Simulation summary

crystal, symmetry, experiment, functional, atomic volume [Å3/atom]
Ba10CuZn4W5O30, P-1, -, r2SCAN+U, 13
KCu2VBr8, "P-1, triclinic", -, r2SCAN+rVV10, 28
C20H12FIO2S, "P-1, triclinic", -, r2SCAN+rVV10, 11
PtCuSb, "Cmce, orthorhombic", -, r2SCAN, 18
CaLa2ThN4, "I4/mmm, tetragonal", -, r2SCAN, 18
Y2ScGa6, "P6/mmm, hexagonal", -, r2SCAN, 20
Fe8Co2Zn, "C2/m, monoclinic", -, r2SCAN, 12
C15H13N3O5SZn, "P-1, triclinic", -, r2SCAN+rVV10, 9
Cs3Ca2CuCl9, "C2/m, monoclinic", -, r2SCAN+rVV10, 28
C4H12N2S2Zn, C2/c, "volume 10.34 Å³/atom (295 K, diffraction)", r2SCAN+rVV10, 10
Ra3In2O5Br2, "I4/mmm, tetragonal", -, r2SCAN, 21
VAg3Au12, "P4/mmm, tetragonal", -, r2SCAN, 17